First-principles data

ordered Sc0.25Ga0.5Al0.25N (Cmmm) by MACE-MPA-0 (machine-learned potential) (remark: without LO-TO splitting) => top optical phonon 616 cm⁻¹
hafnium zirconium carbide Hf2ZrC3 (I4/mmm) by PBEsol (remark: without LO-TO splitting) => top optical phonon 618 cm⁻¹
2H-silicon carbide, biaxially strained by -1.5% in the (10-10) plane by PBEsol (remark: without LO-TO splitting) => top optical phonon 857 cm⁻¹ [observed: unstrained SiC (3-layer polytype, F-43m): highest zone-centre phonon = 795 cm⁻¹ (Raman)]
calcium copper silicide CaCu2Si2 (I4/mmm) by PBEsol (remark: without LO-TO splitting) => top optical phonon 406 cm⁻¹
C54 titanium disilicide (Fddd), under an applied pressure of 4 GPa by PBEsol (remark: without LO-TO splitting) => top optical phonon 458 cm⁻¹
calcium cyanamide (R-3m), under an applied pressure of 5 GPa by PBEsol (remark: without LO-TO splitting) => top optical phonon 2096 cm⁻¹ [observed: CaCN2 (R-3m) at ambient pressure: highest zone-centre phonon = 2031 cm⁻¹ (powder, IR absorption)]
ZrHfC (R3m) by PBEsol (remark: without LO-TO splitting) => top optical phonon 590 cm⁻¹
zincblende zinc sulphide (F-43m), biaxially strained by +2.4% in the (001) plane by LDA (remark: without LO-TO splitting) => top optical phonon 288 cm⁻¹ [observed: unstrained ZnS (F-43m): highest zone-centre phonon = 278 cm⁻¹ (at 16 K, by Raman scattering)]